formula	symmetry	system	theory	remark	result	measured
tetragonal Hf<sub>2</sub>KLaO<sub>6</sub>	I-42m	-	GGA-PBE	-	calculated band gap 4.07 eV	-
monoclinic AlGa<sub>6</sub>N<sub>8</sub>Y	C2/m	-	GGA-PBEsol	-	atomic volume 10.0 Å^3/atom	-
hexagonal Au<sub>2</sub>Ba	P6/mmm	-	r²SCAN	-	volumetric mass density 10.41 g/cm^3; mean nearest-neighbor separation 3.033 Å; a-axis length 4.860 Å; c lattice constant 4.141 Å; average nearest-neighbor distance at the 3-coordinate Au site 2.806 Å	a = 4.804, c = 4.119 Å (diffraction)
monoclinic C<sub>6</sub>Hf<sub>2</sub>Ta<sub>3</sub>W	Cm	-	GGA-PBE	-	a-axis length 13.89 Å; b-axis length 3.192 Å; c lattice constant 6.376 Å; volumetric mass density 13.95 g/cm^3; mean nearest-neighbor separation 2.231 Å; lattice angle β of the conventional cell 103.3 °	-
orthorhombic GeS	-	-	HSEsol	-	calculated band gap 1.90 eV	band gap 1.7 eV (orthorhombic distorted rocksalt)
LiHS	Pmc21	-2% uniaxial strain along [010]	HSE06@PBE	-	calculated band gap 4.58 eV	-
trigonal ordered W<sub>0.25</sub>Mo<sub>0.75</sub>N	P3m1	P3m1 ordered phase, 12% dissimilar pairs	GGA-PBE	doubtful: it includes the strain energy of another functional's geometry	configurational energy (P-6m2 ordering taken as zero) -25.33 meV atom⁻¹	-
orthorhombic CoPdSi<sub>2</sub>	Pmc2<sub>1</sub>	-	PET-OMat-S (machine-learned potential)	-	compression modulus 166 GPa	-
KGaO2	P4/mmm	-	rev-vdW-DF2	-	atomic volume 14.9 Å^3/atom	KGaO2 (Pbca): volume 15.07 Å³/atom (diffraction)
β-RuTa	-	-	GGA-PBE	-	atomic volume 16.0 Å^3/atom	volume 16.19 Å³/atom (diffraction)
rhombohedral CaO<sub>3</sub>Ti	R3m	-	r²SCAN	-	E<sub>f</sub> -3.41 eV/atom	CaO3Ti (Pnma): formation enthalpy -1661 kJ/mol (298 K, Kubaschewski's thermochemical tables)
monoclinic LaLuS<sub>4</sub>Tl<sub>2</sub>	C2/m	fixed Cs<sub>2</sub>LaLuS<sub>4</sub> cell	GGA-PBE	-	calculated band gap 1.99 eV	-
trigonal ordered MoS<sub>0.5</sub>Se<sub>1.5</sub>	P3m1	-	vdW-DF-cx	-	calculated lowest direct band-gap energy E<sub>dir</sub> 1.187 eV	-
hexagonal MoReTe<sub>4</sub>	P-6m2	3 GPa	GGA-PBEsol	-	magnetization M 0.08 Bohr magnetons per atom	-
trigonal CuGaOS	P3m1	-	MACE-MPA-0 (machine-learned potential)	-	compression modulus 81 GPa	-
PbZnTe2	R-3m	at 1 GPa	r²SCAN	-	a-axis length 4.266 Å; c lattice constant 21.50 Å; volumetric mass density 7.758 g/cm^3; mean nearest-neighbor separation 2.975 Å; d<sub>min</sub>(Zn–first shell) 2.896 Å; distance from zinc to the furthest atom in its first coordination sphere 2.896 Å	-
orthorhombic AsBa<sub>2</sub>Li<sub>2</sub>P	Pmm2	-	PET-MAD-S 1.6 (machine-learned potential)	-	E<sub>f</sub> -1.11 eV/atom	-
brookite O<sub>2</sub>Ti	Pbca	ε = -1.5% along [010], all other strain components zero	GGA-PBE	-	mean nearest-neighbor separation 1.882 Å; d<sub>min</sub>(Ti–first shell) 1.863 Å; distance from titanium to the furthest atom in its first coordination sphere 2.076 Å	-
tetragonal BaLi<sub>2</sub>O<sub>7</sub>Ta<sub>2</sub>	I4/mmm	+1.5% uniaxial deformation along [110]	vdW-DF-cx	-	electron band mass 0.42 m_0	-
GaAlN2	P3m1	+2% biaxial strain in the (0001) plane	GLLB-SC	-	calculated lowest direct band-gap energy E<sub>dir</sub> 3.592 eV	-
hexagonal N<sub>2</sub>RuZr	P-6m2	-	PET-OMat-S (machine-learned potential)	-	atomic volume 11.1 Å^3/atom	-
Pt3Ni5Si8	Cm	-	r²SCAN	-	average DOS within approximately ±0.4 eV of the Fermi level 0.288 states/eV per atom	-
rhombohedral ordered AlP<sub>0.5</sub>As<sub>0.5</sub>	R3m	-	r²SCAN	-	directionally averaged hole effective mass (harmonic mean) 0.333 m_0	-
BiInSb<sub>4</sub>Te<sub>9</sub>	-	nanosheet, +1.6% equibiaxial in-plane strain	GGA-PBEsol	-	directionally averaged hole effective mass (harmonic mean) 0.420 m_0; strain energy per atom 3.534 meV atom⁻¹; mean normal membrane stress (tension positive) 1.112 N/m	-